With r2SCAN+SOC, we obtain for IrCuAl2 intermetallic (No. 123) a V/N of 13.2 Å³ per atom.

Calculations on vacancy-ordered double perovskite Rb2SnBr6 with WC yield a V/N of 33.6 Å³ per atom.

Calculations on B1 CdS with GGA-PBE yield a V/N of 20.7 Å³ per atom. Experimentally, CdS (F-43m) has a volume of 24.81 Å³/atom (diffraction).

With GGA-PBEsol, we obtain for PtAl2 intermetallic (No. 164) a V/N of 15.3 Å³ per atom. Experiment gives PtAl2 (Fm-3m) a volume of 17.20 Å³/atom (diffraction).

Calculations on GaBAs2 (No. 115) (+1% biaxial strain in the (001) plane) with GGA-PBE yield a V/N of 18.7 Å³ per atom.

Calculations on B2 CaPd with GGA-PBEsol yield a V/N of 20.9 Å³ per atom.

Calculations on ordered Sc0.5In0.5N (No. 122) with LDA yield a V/N of 14.4 Å³ per atom.

Calculations on Nb6InSn intermetallic (No. 200) with r²SCAN yield a V/N of 18.7 Å³ per atom.